Simulation summary

Ge1 Pd1 Pt1 (space group P31m), neutral Pt-on-Ge antisite (Pt_Ge) (next to 3 Pd and 6 Pt), 27-atom cell; MS0; density of states within about 0.4 eV of the Fermi energy: 0.484 states/eV per atom
Zr6In4AlGa (space group I4/mmm); DFT-LDA (remark: doubtful: it includes the strain energy of another functional's geometry); ΔE_mix vs. P4/mmm Zr3In2Al and P4/mmm Zr3In2Ga: 2.917 meV atom⁻¹
(010)-oriented Mo3 Nb1 Ti2 surface (space group Amm2), 6.5 Å film; DFT-LDA; density of states within about 0.2 eV of the Fermi energy: 1.405 states/eV per atom
Hf1 Mg1 Ni4 (space group F-43m), neutral Mg monovacancy (V_Mg), 24-atom cell, from the pure elements; hybrid DFT (HSE06) (remark: doubtful: it includes the strain energy of another functional's geometry); energy of formation: 1.67 eV
Al1 Zn7 (space group P-6m2), neutral Zn monovacancy (V_Zn) (site 2 of 3), 48-atom cell, Zn-rich; DFT (PBEsol); energy of formation: 0.39 eV
Al11 Hf6 Hg1 Nb12 (space group Amm2); HSEsol; density of states within about 0.4 eV of the Fermi energy: 0.529 states/eV per atom
Hg1 Te2 Zn1 (space group Pna2_1), neutral Zn-on-Hg antisite (Zn_Hg), 32-atom cell, from the pure elements; DFT (r2SCAN); energy of formation: -0.66 eV
Mg1 Rh4 Sc1 (space group F-43m), Li-for-Mg substitution (Li_Mg), 1 in 4; r2SCAN+rVV10; density of states within about 0.4 eV of the Fermi energy: 0.824 states/eV per atom
Hg1 Li2 Se4 Si1 (space group I-42m); DFT (r2SCAN); ΔH_f: -0.84 eV atom⁻¹
Au1 Cl4 Rb1 (space group C2/c); hybrid DFT (HSE06); theoretical largest gap near E_F: 3.232 eV; theoretical E_LUMO − E_HOMO: 3.232 eV [lab value: optical gap = 2.37 eV (layered ABX4 type, monoclinic, powder absorption spectroscopy)]
SrAu3Zn2 (space group P6/mmm), Al substituting for Zn, 1 in 12; PET-MAD-S 1.6 (machine-learned potential); substitution energy: -0.25 eV
half-Heusler NbIrGe, neutral Nb monovacancy (V_Nb), 24-atom cell; DFT (r2SCAN) (remark: doubtful); net spin magnetic moment per cell: 0.333 Bohr magnetons; maximum site-projected spin moment: 0.057 Bohr magnetons
(010)-oriented Mg1 Rh1 Si2 surface (space group Cmcm), 4.5 Å film; DFT-LDA; work function φ: 4.50 eV
Y4AuGaO (space group P21/m), neutral Y vacancy (next to 1 Au and 1 O), 28-atom cell; r2SCAN+SOC; density of states within about 0.4 eV of the Fermi energy: 0.508 states/eV per atom
(100)-oriented Pt7 V1 surface (space group I4/mmm), 3.9 Å film; DFT (PBEsol); surface energy: 2.34 J m-2
(10-10)-oriented Ge2 Hf1 Ni3 surface (space group P6_3/mmc), 3.5 Å film; DFT (r2SCAN); surface energy: 1.73 J m-2
Cs2 S2 Se1 (space group Cmc2_1), neutral Se monovacancy (V_Se), 40-atom cell; PBEsol0; theoretical largest gap near E_F: 2.591 eV; theoretical E_LUMO − E_HOMO: 2.591 eV
(110)-oriented Ag1 Au1 Mg2 surface (space group Fm-3m), 6.9 Å film; r2SCAN+D3(BJ)-ATM+SOC (remark: doubtful); density of states within about 0.2 eV of the Fermi energy: 0.369 states/eV per atom
Pt1 Si1 Zr4 (space group P4/mcc); DFT-LDA; density of states within about 0.4 eV of the Fermi energy: 1.046 states/eV per atom
MgPtIn (space group F-43m); r2SCAN+SOC; density of states within about 0.2 eV of the Fermi energy: 0.434 states/eV per atom; mean Fermi velocity ⟨v_F⟩: 8.939 10⁵ m/s
(110)-oriented In5 Sc1 Ti4 surface (space group P4/mmm), 8.5 Å film; r2SCAN+D3(BJ) (remark: doubtful); spin polarization P close to the Fermi level: 9.56 %; maximum site-projected spin moment: 1.085 Bohr magnetons
Al4 C1 N3 V8 (space group P-3m1), Fe-for-Al substitution (Fe_Al) (site 2 of 2), 8.33% Fe; DFT (PBEsol); density of states within about 0.4 eV of the Fermi energy: 0.674 states/eV per atom; spin polarization P close to the Fermi level: 0.16 %; net spin magnetic moment per cell: 2.658 Bohr magnetons; maximum site-projected spin moment: 2.448 Bohr magnetons
Ba2InGaO5 (space group Ima2), Cd substituting for Ga, 1 in 4; DFT (PBEsol); substitution energy: 4.07 eV
S5 Te3 V2 W2 (space group P3m1); rVV10; density of states within about 0.4 eV of the Fermi energy: 0.387 states/eV per atom; spin polarization P close to the Fermi level: -21.96 %; maximum site-projected spin moment: 0.808 Bohr magnetons